| formula | symmetry | case | method | remark | result | measured |
|---|---|---|---|---|---|---|
| PbBr2 | Cmce | -1% biaxial strain in the (001) plane | LDA | - | strain energy 0.693 meV atom⁻¹; ⟨σ$_{∥}$⟩ (tension positive) -0.340 GPa | - |
| anatase (TiO$_{2}$) | - | under uniaxial strain of -2.4% in the [001] direction | rev-vdW-DF2 | - | frequency of the lowest Γ-point optical mode (negative values denote imaginary frequencies) 119.2 cm⁻¹ | - |
| Ge$_{7}$Si | Cmm2, #35 | +1% (001) biaxial strain | Tersoff (force field) | - | average volume per atom 22.6 A^3/atom | - |
| InAgAu$_{2}$ | Amm2, #38 | - | r²SCAN+rVV10 | - | DOS near E$_{F}$ (about ±0.2 eV) 0.299 states/eV per atom | - |
| IrLuKO$_{4}$ | I4mm, #107 | - | vdW-DF-cx | - | DOS near E$_{F}$ (about ±0.2 eV) 0.681 states/eV per atom | - |
| CaSrO$_{2}$ | R$\bar{3}$m, #166 | - | LDA | without LO-TO splitting | maximum zone-center phonon frequency (no LO-TO splitting) 465 cm⁻¹ | - |
| ScBiO$_{3}$ | P3m1, #156 | - | PBE | doubtful: the cell is unstable against strain in DFT | c$_{11}$ 147.5 GPa; c$_{12}$ 145.9 GPa; c$_{13}$ 67.42 GPa; c$_{33}$ 95.67 GPa; c$_{44}$ 48.91 GPa | - |
| GeSn2N4 | P21/m | - | AM05 | - | average electron effective mass 0.13 m_e | - |
| α-Ga$_{4}$GeO$_{8}$ | C2/m, #12 | -2% (010) biaxial strain | PBEsol | - | a-axis lattice constant 12.00 angstrom; unit-cell edge length b 3.056 angstrom; unit-cell edge length c 9.221 angstrom; ρ 5.746 g/cm^3; nearest-neighbor distance averaged over all atoms 1.843 angstrom; shortest Ga–X distance (X in the first shell) 1.820 angstrom | Ga4GeO8 (C2/m): a = 12.169, b = 3.005, c = 9.414 Å (diffraction, on the paper's own axes) |
| CuGaCl4 | P2/m | - | PBE+D3(BJ) | - | frequency of the lowest Γ-point optical mode (negative values denote imaginary frequencies) -34.79 cm⁻¹ | - |
| NbScO$_{4}$ | P$\bar{4}$m2, #115 | - | r²SCAN+D3(BJ)-ATM | doubtful | average electron effective mass 0.68 m_e | - |
| PtLa$_{3}$ | P6$_{3}$/mmc, #194 | - | PET-OMat-S (machine-learned potential) | - | enthalpy of formation -0.39 eV atom⁻¹ | - |